Computed values

We ran r²SCAN+SOC on NbW7 (P4/mmm) and found that its volume is 16.1 Å³ per atom. We ran MACE-MPA-0 (machine-learned potential) on orthorhombic MnFe6Al5 (Cmmm, #65) and found that its volume is 11.8 Å³ per atom. As measured, unstrained MoB2 (P6/mmm) has a volume of 8.36 Å³/atom (diffraction). We ran PBEsol on alpha-MoB2 (under uniaxial strain of +0.5% in the [1-100] direction) and found that its volume is 8.7 Å³ per atom. When orthorhombic CoIrNi2Si4 (Pmm2, #25) is calculated with PET-OMat-S (machine-learned potential), the volume is 12.1 Å³ per atom. We ran PBEsol on Fe3PtPd2Ni2 (Amm2) (-1% biaxial strain in the (010) plane) and found that its volume is 12.5 Å³ per atom. When trigonal Ba3CaSn2O9 (P-3m1, #164) (-3% isotropic strain within the (10-10) plane) is calculated with vdW-DF2, the volume is 15.9 Å³ per atom. When tetragonal FeTi2Ga2 (P4/mbm, #127) (+3% isotropic strain within the (001) plane) is calculated with r2SCAN (remark: doubtful), the volume is 15.6 Å³ per atom. As measured, V2C (Pbcn) has a volume of 10.99 Å³/atom (diffraction). We ran MACE-MPA-0 (machine-learned potential) on trigonal V2C (P-3m1, #164) and found that its volume is 10.9 Å³ per atom.